First-principles data

Compound	Symmetry	Method	R2SCAN gap with the coupling [eV]	measured
SrLaCuS3	Pnma	r2SCAN+SOC	1.35	SrLaCuS3 (alloy, Pnma): band gap = 1.86 eV (diffuse reflectance)
Li5SbS3I2	Pnnm	r2SCAN+SOC	2.88	-
KSnBi	P63mc	r2SCAN+SOC	0.06	-
C13H12N4O	P2_1	r2SCAN+SOC	3.74	-
Hg2SiF6	P-1	r2SCAN+SOC	3.34	-
ordered SrTe0.25Se0.75	P2/c	r2SCAN+SOC	2.23	-
KSrPS4	Pnma	r2SCAN+SOC	3.02	band gap = 3.92 eV (orthorhombic, TlEuPS4 type, powder, 300 K, UV-vis diffuse reflectance)
Sr4SbPBr2	P2/m	r2SCAN+SOC	1.21	-
CsTlGeOS2	C2/m	r2SCAN+SOC	2.79	-
Cu2Nb8O21	C2/m	r2SCAN+SOC	1.02	band gap = 1.65 eV (powder, UV-vis diffuse reflectance)
FrZnBr3	C2/m	r2SCAN+SOC	4.09	-
ordered BeTe0.5S0.5	I-42d	r2SCAN+SOC	2.50	-